Calculated properties

r2SCAN gives double perovskite Ca2NiWO6 a mean atomic volume of 11 Å3/atom. In the lab, it shows a volume of 11.50 Å³/atom (diffraction). r2SCAN+rVV10 gives Na2ZrTe3 [C2/m, monoclinic] a mean atomic volume of 29 Å3/atom. r2SCAN+U gives Mn16AsO31 [Fmm2, orthorhombic] a mean atomic volume of 10 Å3/atom. r2SCAN predicts that CdZn(CO3)2 [R-3, rhombohedral] has a mean atomic volume of 10 Å3/atom. r2SCAN predicts that W32C15O [C2, monoclinic] (no spin) has a mean atomic volume of 12 Å3/atom. r2SCAN predicts that SrZn [Pnma, orthorhombic] has a mean atomic volume of 31 Å3/atom. r2SCAN+rVV10 predicts that InGe [F-43m, cubic] has a mean atomic volume of 29 Å3/atom. r2SCAN+rVV10 predicts that Zn2TaN3 [Cmc21, orthorhombic] has a mean atomic volume of 13 Å3/atom. PBEsol predicts that antiperovskite La3AlN [Pm-3m] has a mean atomic volume of 25 Å3/atom. r2SCAN predicts that Tl4Nb4O13 [Pmma, orthorhombic] has a mean atomic volume of 14 Å3/atom. r2SCAN+rVV10 predicts that HfZrO4 [P21, monoclinic] has a mean atomic volume of 11 Å3/atom. r2SCAN gives AlB2-type ZrB2 [P6/mmm, hexagonal] a mean atomic volume of 10 Å3/atom. Measurements on it find a volume of 10.18 Å³/atom (diffraction). r2SCANh predicts that Ca7GaMo8O32 [P1, triclinic] has a mean atomic volume of 13 Å3/atom. r2SCAN gives KPdSn3 [I4mm, tetragonal] a mean atomic volume of 27 Å3/atom. r2SCAN+rVV10 gives Ba2WO3F4 [Cc, monoclinic] a mean atomic volume of 15 Å3/atom. As measured, it has a volume of 15.59 Å³/atom (diffraction). r2SCAN predicts that LaNiBN [P4/nmm] has a mean atomic volume of 13 Å3/atom. In experiments on it, the volume is 13.29 Å³/atom (diffraction).